{"compound": "GeSi2", "space_group": "Imm2", "method": "PW91", "volume [Å3/atom]": 21.5}
{"compound": "IrPtCoRu", "space_group": "P4mm, #99", "method": "SevenNet-0 (machine-learned potential)", "volume [Å3/atom]": 14.2}
{"compound": "NiPt2Co6Fe5", "space_group": "P4mm, #99", "method": "EAM (force field)", "volume [Å3/atom]": 11.5}
{"compound": "Sr6CN2Te", "space_group": "P4/mmm, #123", "system": "at 4 GPa", "method": "GGA-PBEsol", "volume [Å3/atom]": 23.6}
{"compound": "6H-perovskite FeRu2Ba3O9", "method": "PBE+U", "volume [Å3/atom]": 13.6}
{"compound": "SiC", "space_group": "C2/c, #15", "observed": "SiC (R3m): volume 10.33 Å³/atom (diffraction)", "method": "GGA-PBE", "volume [Å3/atom]": 11.0}
{"compound": "Ga3LiNa2S3Se3", "space_group": "P31m, #157", "system": "P31m chemical order, 67% hetero-pairs", "method": "GGA-PBE", "volume [Å3/atom]": 20.1}
{"compound": "KF", "space_group": "Fm-3m, #225", "system": "under biaxial strain of +1.2% in the (111) plane", "observed": "unstrained KF (Fm-3m): volume 19.11 Å³/atom (diffraction)", "method": "PBE+D3(BJ)", "volume [Å3/atom]": 19.3}
{"compound": "Sc2ZnGeO6", "space_group": "P-6m2", "method": "MACE-MPA-0 (machine-learned potential)", "volume [Å3/atom]": 11.7}
{"compound": "CoTe", "space_group": "P6_3/mmc, #194", "method": "SevenNet-0 (machine-learned potential)", "volume [Å3/atom]": 17.5}
{"compound": "In", "space_group": "Fm-3m", "observed": "In (I4/mmm): volume 26.14 Å³/atom (diffraction)", "method": "r²SCAN+D3(BJ)", "volume [Å3/atom]": 25.4}
{"compound": "Ir3CoHf4Sb4", "space_group": "P-43m, #215", "system": "+1.5% uniaxial deformation along [111]", "method": "MACE-MPA-0 (machine-learned potential)", "volume [Å3/atom]": 20.6}